Simulation summary

PET-MAD-S 1.6+D3(BJ) (machine-learned potential) run on Mg3SSeTe (P3m1), at 2 GPa finished: atomic volume = 25.8 Å³ per atom
SevenNet-l3i5 (machine-learned potential) run on Ni₂Al₅ (P6₃/mmc) (remark: without LO-TO splitting) finished: top zone-centre optical mode = 431 cm-1
PET-OMat-S (machine-learned potential) run on HfTaNb₂N₄ (Pmm2), biaxial ε_∥ = -0.5%, (001) plane finished: atomic volume = 11.0 Å³ per atom
GGA-PBE run on FeCdIn₈ (C222) finished: density of states within about 0.2 eV of the Fermi energy = 0.557 states/eV per atom, spin polarization near E_F = -27.99 %, largest single-site spin moment (m_max) = 1.724 μ_B
PBE+U run on GdNi₉Sn₄ (I4/mcm) finished: a-axis lattice constant = 8.350 angstrom, c-axis lattice parameter = 12.21 angstrom
PET-OMAD-S+D3(BJ) (machine-learned potential) run on ScGaAl₄N₆ (Cm) (remark: without LO-TO splitting) finished: top zone-centre optical mode = 792 cm-1
GGA-PBE run on YCd4AsO4 (P4/mmm) (remark: without LO-TO splitting) finished: top zone-centre optical mode = 444 cm-1
PBEsol+D3 run on MgZn₂O₃ (P3m1) (remark: doubtful: it includes the strain energy of another functional's geometry) finished: formation energy = -1.87 eV per atom
DFT-LDA run on W₂GeSi₃ (I4₁md), +1% [001] uniaxial strain finished: atomic volume = 13.7 Å³ per atom
GGA-PBEsol run on AlNb2Mo3Co7 (R3m) finished: volumetric mass density = 9.302 g cm⁻³, nearest-neighbor distance averaged over all atoms = 2.443 angstrom, a-axis lattice constant = 4.733 angstrom, c-axis lattice parameter = 25.20 angstrom, mean distance between the aluminum site and the 16 closest atoms = 2.764 angstrom
GW (G0W0 from PBE) run on zincblende GaN (F-43m), biaxial ε_∥ = +1.6%, (001) plane finished: calculated direct gap E_g,dir = 2.696 eV; vs measured: unstrained GaN (cubic, F-43m): band gap = 3.3 eV
HSE06 hybrid DFT run on cubic perovskite BaTiO₃, +4.5% [001] uniaxial strain finished: calculated direct gap E_g,dir = 3.215 eV; vs measured: unstrained BaTiO3 (Pm-3m): band gap = 3.41 eV (thermal gap from high-temperature equilibrium conductivity (above 600 C), conductivity minimum vs PO2)
rev-vdW-DF2 run on SiGe (Pmm2) finished: hole effective mass (harmonic mean over directions) = 0.135 m_e
GGA-PBEsol run on ZrTa3Si4 (Pmmm), on the lattice of NbTa3Si4 finished: calculated E_g = 0.00 eV
GGA-PBE run on PbVO2S (P4/mmm), at 6 GPa finished: density of states within about 0.2 eV of the Fermi energy = 0.343 states/eV per atom, spin polarization near E_F = 66.04 %, largest single-site spin moment (m_max) = 0.996 μ_B
GGA-PBEsol run on Ni3Sn2Sb2 (C2/m) finished: formation energy = -0.25 eV per atom
rVV10 run on Mo4SeTe7 (Pm) finished: mean distance between the molybdenum site and the 6 closest atoms = 2.741 angstrom
HSE06@PBE run on Sn₂Ge₂Se₅S₃, two-dimensional (2D) nanosheet, biaxial strain ε_∥ = -1.2% (remark: doubtful: the step to a band edge, which was taken from another method's bands, may not hold here) finished: calculated direct gap E_g,dir = 0.933 eV
GGA-PBEsol run on Ba2ScNbO6 (Pmm2) finished: atomic volume = 13.9 Å³ per atom
GGA-PBEsol run on LuAgSe2 (P212121), -1.2% uniaxial strain along [100] finished: energy difference ΔE with respect to the unstrained lattice = 0.556 meV/atom, uniaxial normal stress (compression negative) = -0.626 GPa
GGA-PBE run on KMgSb (P4/nmm), -3% biaxial strain in the (110) plane finished: atomic volume = 31.5 Å³ per atom; vs measured: unstrained KMgSb (P4/nmm): volume = 31.65 Å³/atom (diffraction)
r2SCAN meta-GGA run on Sr2PdO3 (Immm) (remark: without LO-TO splitting) finished: top zone-centre optical mode = 628 cm-1
PET-OMat-S (machine-learned potential) run on Pd₂Ni₂SiGe₃ (Pm), (001) biaxial strain, ε_∥ = +3%, ε_⊥ = 0 finished: energy difference ΔE with respect to the unstrained lattice = 22.29 meV/atom, mean biaxial stress (tension positive) = 7.463 GPa
revPBE run on YPb₂ (Cmce) (remark: doubtful: it includes the strain energy of another functional's geometry) finished: formation energy = -0.27 eV per atom; vs measured: YPb2 (phase not stated): formation enthalpy = -111.7 kJ/mol, or -0.3859 eV/atom (direct isoperibol calorimetry)
DFT-LDA run on fcc Pd finished: atomic volume = 14.1 Å³ per atom; vs measured: volume = 14.75 Å³/atom (diffraction)
PET-OMat-S (machine-learned potential) run on LiMnAs (P4/nmm), -1% [110] uniaxial strain finished: atomic volume = 14.8 Å³ per atom
r2SCAN+rVV10 run on double perovskite Ba₂CoWO₆ finished: calculated E_g = 0.00 eV; vs measured: band gap = 2.46 eV (powder, diffuse reflectance)
PBE+SOC run on MoNb₄N₅ (Immm) finished: density of states within about 0.2 eV of the Fermi energy = 0.455 states/eV per atom
bond-order (force field) run on Cd₂SeTe (Cm), biaxial ε_∥ = +2%, (001) plane finished: atomic volume = 31.4 Å³ per atom
DFT-LDA run on HfNbSi2O8 (P-4m2) (remark: doubtful: it includes the strain energy of another functional's geometry) finished: formation energy = -2.83 eV per atom
PET-OMat-S (machine-learned potential) run on WSO6 (P4/mmm) finished: min. optical phonon freq. at Γ (imag. as negative) = -727.6 cm-1
GGA-PBE run on KNaTiO₃ (C2/c), +3% [010] uniaxial strain (remark: doubtful) finished: hole effective mass (harmonic mean over directions) = 2.666 m_e